{"formula": "MgS", "sg": "R3m, no. 160", "experiment": "MgS (Fm-3m): volume = 17.61 Å³/atom (diffraction)", "xc": "HSE06 hybrid DFT", "V/N [Å³/atom]": 22.6}
{"formula": "CsHO", "sg": "Cmc21", "xc": "PBEsol+SOC", "V/N [Å³/atom]": 17.5}
{"formula": "wurtzite SiGe", "sg": "P63mc", "case": "+1.2% biaxial strain in the (0001) plane", "xc": "MS1", "V/N [Å³/atom]": 21.7}
{"formula": "CuPd₂Ca₂", "sg": "Immm, no. 71", "xc": "r2SCAN meta-GGA", "V/N [Å³/atom]": 20.5}